{"compound": "PtO₂/HfSeS van der Waals heterostructure", "method": "r2SCAN+rVV10 with HSE06 band edges", "remark": "this method failed a lab check: barrier for holes", "hole barrier from the lower sheet into the upper [eV]": 2.04}
{"compound": "Ir(100) [Fm3̄m]/LiF(100) [Fm3̄m] junction", "method": "r2SCAN+rVV10", "shortest distance across [Å]": 2.66, "interface dipole [eV]": 1.72}
{"compound": "Fe(110)/Pb-terminated PbTiO₃(100) interface", "method": "r2SCAN+rVV10 with HSE06 band edges", "electron barrier [eV]": 0.830}
{"compound": "Li₃Zn₂Be₈B₃O₁₆", "space_group": "No. 81", "method": "DFT-r2SCAN", "shear modulus [GPa]": 119, "Young's modulus [GPa]": 298}
{"compound": "TaIr₃(111) [Pm3̄m]/AlN(112̄0) [P6₃mc] junction", "method": "r2SCAN+rVV10", "shortest distance across [Å]": 2.04, "interface dipole [eV]": 1.10}
{"compound": "KCl(100) [Fm3̄m]/FeSi(100) [P2₁3] junction", "method": "r2SCAN+rVV10", "work of separation [J/m²]": 0.818, "shortest distance across [Å]": 2.42, "interface dipole [eV]": -2.06}
{"compound": "Ta₈Ni₇B₆(0001) surface", "space_group": "No. 174", "system": "ISPIN = 1", "method": "DFT-r2SCAN", "surface energy [J/m²]": 2.1}
{"compound": "IrGe(011) [Pnma]/AlN(112̄0) [P6₃mc] junction", "method": "r2SCAN+rVV10", "remark": "this method failed a lab check: work of separation", "work of separation [J/m²]": 1.84}
{"compound": "Pt(110) [Fm3̄m]/BaSiN₂(010) [Cmce] junction", "method": "r2SCAN+rVV10", "shortest distance across [Å]": 3.25, "interface dipole [eV]": 3.57}
{"compound": "Cu₃Al(001) [Pmmn]/AlGaN₂(010) [Pmc2₁] [wurtzite (10-10)] junction", "method": "r2SCAN+rVV10", "remark": "this method failed a lab check: work of separation", "work of separation [J/m²]": 2.18}
{"compound": "3R-CuGaO₂", "measured": "volume 11.32 Å³/atom (diffraction)", "method": "DFT-r2SCAN", "volume [Å³ per atom]": 11}
{"compound": "Nb₃Te(110) [Pm3̄n]/Ta₂O₅(100) [C2/c] junction", "method": "r2SCAN+rVV10", "remark": "this method failed a lab check: work of separation", "work of separation [J/m²]": 2.60}
{"compound": "Pm-3m YB6(110) on Fm-3m LiF(100)", "method": "r2SCAN+rVV10 with HSE06 band edges", "remark": "this method failed a lab check: a barrier's change between two metals on one substrate", "electron barrier [eV]": 5.23, "hole barrier [eV]": 6.62}
{"compound": "P-3m1 MgO2H2(0001) on F-43m CdTe(111)A, fit 3", "method": "r2SCAN+rVV10", "work of separation [J/m²]": 0.282, "shortest distance across [Å]": 2.69, "interface dipole [eV]": -0.565}
{"compound": "L12 Ni₃Al", "system": "partner: Zn(0001)", "method": "DFT-r2SCAN", "work of adhesion to Zn(0001) by r2SCAN [J/m²]": 2.72}
{"compound": "monolayer PtSe2 on Ti3C2Cl2", "method": "r2SCAN+rVV10 with HSE06 band edges", "remark": "this method failed a lab check: a barrier's change between two contacts, against spectra", "electron barrier [eV]": 0.538, "hole barrier [eV]": 1.20}